Computed values

r2SCAN+rVV10 run on C9H10ClCuNO3P (space group P-1) finished: C 2p PDOS per atom integrated over occupied states = 2.7, normalized first moment of the occupied C 2p projected density of states about the VBM = -5.70 eV, P 3p PDOS per atom integrated over occupied states = 3.1, normalized first moment of the occupied P 3p projected density of states about the VBM = -3.42 eV, O 2p PDOS per atom integrated over occupied states = 4.4, normalized first moment of the occupied O 2p projected density of states about the VBM = -4.77 eV
DFT-HSE06 run on Cl8CoNa6 (space group R-3m) finished: calculated band gap Eg = 4.62 eV
DFT-r2SCAN run on GaGe2Na5 (space group P2_1/m) finished: electron DOS mass mde = 0.16 m_0, effective density of states at the conduction band edge at room temperature = 1.6e+18 cm^-3, splitting between the lowest and second-lowest conduction bands = 0.44 eV, hole mass = 1.0 m_0, mh* (DOS) = 2.0 m_0, VB effective density of states at room temperature = 7.2e+19 cm^-3
DFT-r2SCAN run on Ag2CdF8Ga (space group P2/m) finished: V/N = 14.3 Å^3/atom
DFT-r2SCAN run on Mg2ScUN4 (space group P2/m) finished: shortest U–N bond length = 2.17 Å, shortest Sc–N bond length = 2.22 Å, shortest Mg–N bond length = 2.27 Å
r2SCAN+U run on BaCo2O5Y (space group P1) finished: V/N = 12.7 Å^3/atom; vs experimental value: BaCo2O5Y (P4/mmm): volume 12.61 Å³/atom (diffraction)
DFT-r2SCAN run on Bi5GaPd4 (space group C2/m) finished: V/N = 23.9 Å^3/atom
DFT-HSE06 run on CuSrTe3V (space group P2_1/m) finished: calculated minimum direct band gap = 0.59 eV
DFT-HSE06 run on K3O4Ta (space group I-42m) finished: calculated minimum direct band gap = 5.03 eV, calculated band gap in the presence of spin-orbit coupling = 4.98 eV, calculated smallest direct gap including spin–orbit coupling (SOC) = 5.02 eV
DFT-r2SCAN run on Zr2Rh4Pt2B (space group I4/mmm) finished: 4d-projected local density of states at the Fermi level per eV per zirconium atom = 0.078, 4d-projected local density of states at the Fermi level per eV per rhodium atom = 0.86, 5d-projected local density of states at the Fermi level per eV per platinum atom = 0.55, 2p-projected local density of states at the Fermi level per eV per boron atom = 0.066
DFT-r2SCAN run on Au4Mg5 (space group P6_3/mcm) finished: DOS at EF with SOC = 0.26 per eV per atom
DFT-r2SCAN run on O6RuScSr2 (space group C2/m) finished: ΔE to next VB (same spin) = 0.27 eV
r2SCAN+rVV10 run on Ag2Se3TeY2 (space group Cm) finished: electron DOS mass mde = 0.50 m_0, effective density of states at the conduction band edge at room temperature = 8.8e+18 cm^-3, splitting between the lowest and second-lowest conduction bands = 0.32 eV, hole mass = 0.49 m_0, mh* (DOS) = 0.47 m_0, VB effective density of states at room temperature = 8.1e+18 cm^-3
DFT-r2SCAN run on IrRu2V (space group P1) finished: resistivity–mean free path product along the worst axis = 13.9 ×10⁻¹⁶ Ω m²
DFT-r2SCAN run on Al2CoIr2NiTi2 (space group P-4m2) finished: maximum integrated spin magnetization within an atomic sphere = 1.50 μ_B
r2SCAN+U run on Ba6Fe4O15Y2 (space group P2/c) finished: bulk elastic modulus = 93 GPa
DFT-r2SCAN run on Ni4AlSi3 (space group R3) finished: resistivity–mean free path product along the worst axis = 23.4 ×10⁻¹⁶ Ω m²
r2SCAN+rVV10 run on F6Hg3S2Te (space group P-3m1) finished: V/N = 20.2 Å^3/atom
DFT-r2SCAN run on N2OTiZn2 (space group Cmc2_1) finished: mean net atomic charge of Zn from Bader analysis = 1.14 e, mean net atomic charge of Ti from Bader analysis = 2.08 e, mean net atomic charge of O from Bader analysis = -1.31 e, mean net atomic charge of N from Bader analysis = -1.53 e
DFT-r2SCAN run on C2GaMgV4 (space group P-6m2) finished: unscreened free-electron (Drude) plasma energy = 2.72 eV, unscreened plasma energy (minimum over polarisation directions) = 1.44 eV, lowest volume plasmon energy Ep = 13.24 eV, solar absorptance of an opaque sample = 46 %, luminous transmittance of a 10 nm thick film = 24 %, hyperbolic window width = 0.00 eV
DFT-HSE06 run on KFeAlF6 (space group C2/c) finished: largest absolute integrated magnetization in any Fe atomic sphere = 3.51 μ_B
DFT-HSE06 run on Br8Cs3K4Rb (space group R-3m) finished: calculated band gap Eg = 5.52 eV
r2SCAN+rVV10 run on BiLa3Te3 (space group R-3) finished: single-crystal elastic constant C15 = 0.8 GPa
DFT-r2SCAN run on CoPt (space group P4/nmm) finished: real permittivity ε′ at 633 nm = -17, ε2 at 633 nm = 24
DFT-r2SCAN run on Li4AlOsO6 (space group C2) finished: mean net atomic charge of Li from Bader analysis = 0.90 e, mean net atomic charge of Al from Bader analysis = 2.58 e, mean net atomic charge of Os from Bader analysis = 2.27 e, mean net atomic charge of O from Bader analysis = -1.41 e
DFT-r2SCAN run on Ge2Pt4Sr3 (space group C2/m) finished: DOS at EF with SOC = 0.37 per eV per atom
DFT-r2SCAN run on CuPd6Ta (space group P4/mmm) finished: unscreened free-electron (Drude) plasma energy = 4.39 eV, unscreened plasma energy (minimum over polarisation directions) = 3.37 eV, lowest volume plasmon energy Ep = 22.17 eV, solar absorptance of an opaque sample = 39 %, luminous transmittance of a 10 nm thick film = 11 %, hyperbolic window width = 0.00 eV
DFT-r2SCAN run on AuSr5Zn2 (space group I4/mcm) finished: ε″ (interband, 0.5 eV) = 54, ε″ (interband, 0.75 eV) = 45, ε″ (interband, 1 eV) = 36, ε″ (interband, 1.25 eV) = 28, ε″ (interband, 1.5 eV) = 19, ε″ (interband, 2 eV) = 9.7
r2SCAN+rVV10 run on FeSn3Te (space group Pm-3m) finished: bulk modulus divided by modulus of rigidity = 1.88, longitudinal wave velocity = 4.28 km/s, shear wave velocity = 2.39 km/s, Debye velocity = 2.66 km/s, characteristic Debye temperature Θ = 273 K, κ_min = 0.60 W/(m K)
DFT-r2SCAN run on Cr4MoV3 (space group Pmmm) finished: magnetic moment at the Mo site = -0.66 μ_B
DFT-r2SCAN run on HfZrPd2 (space group Amm2) finished: L* value = 77, CIE a* = 1, CIELAB b* = 7, chroma C* = 7
DFT-r2SCAN run on BRh6Th2 (space group Fm-3m) finished: reflectance trough wavelength = 520 nm, reflectance R(λ_dip) = 40 %